DFT results

CHGNet 0.3.0 (machine-learned potential) run on ordered Ba₀.₅Sr₀.₅TiO₃ (Fm3̄m), [111] axis strained uniaxially by +3% finished: volume per atom = 12.9 Å3/atom
DFT-PBE run on Pd₂Si (P6₃/mmc), at a pressure of 16 GPa finished: volume per atom = 13.4 Å3/atom [measured: Pd2Si (P-62m) at ambient pressure: volume = 13.94 Å³/atom (diffraction)]
rigid-ion Morse (force field) run on cubic SrTiO3 (Pm-3m), +2.4% biaxial strain in the (001) plane finished: volume per atom = 12.4 Å3/atom [measured: unstrained SrTiO3 (Pm-3m): volume = 11.91 Å³/atom (diffraction)]
DFT-PBEsol run on Ga₃V₃N₈ (P6̄), [0001] axis strained uniaxially by -1.5% finished: volume per atom = 12.8 Å3/atom
PBE+D3(BJ) run on WC-type MoN (P-6m2) finished: volume per atom = 9.9 Å3/atom [measured: MoN (P63mc): volume = 10.01 Å³/atom (diffraction)]
DFT-PBEsol run on ordered In₀.₅Al₀.₅Sb (P3m1) finished: volume per atom = 31.7 Å3/atom
MACE-MPA-0 (machine-learned potential) run on AuPdIn₈ (C222) finished: volume per atom = 25.1 Å3/atom
DFT-PBE run on ordered CdS₀.₅Se₀.₅ (P3m1), at a pressure of 10 GPa finished: volume per atom = 23.4 Å3/atom
PET-OMAD-S+D3(BJ) (machine-learned potential) run on CuAu-ordered In₀.₅Ga₀.₅P finished: volume per atom = 22.0 Å3/atom
PBE+U run on SnZn3Fe8O16 (P-4m2) finished: volume per atom = 11.4 Å3/atom
DFT-PBEsol run on Ta₂Nb₃C₂N₃ (Amm2) finished: volume per atom = 10.9 Å3/atom
PET-MAD-S 1.6 (machine-learned potential) run on ordered Ta₀.₅Nb₀.₅N (P6̄) finished: volume per atom = 11.4 Å3/atom
DFT (LDA) run on TiCoCl₆ (R3) finished: volume per atom = 20.2 Å3/atom
PET-MAD-S 1.6 (machine-learned potential) run on WGe2 (I4/mmm) finished: volume per atom = 15.0 Å3/atom
rSCAN run on HfNiSi (F4̄3m), ε_biax = -2.25% in the (001) plane finished: volume per atom = 15.3 Å3/atom
rev-vdW-DF2 run on Sn₂AsBr (Amm2), [100] axis strained uniaxially by +1.5% finished: volume per atom = 27.9 Å3/atom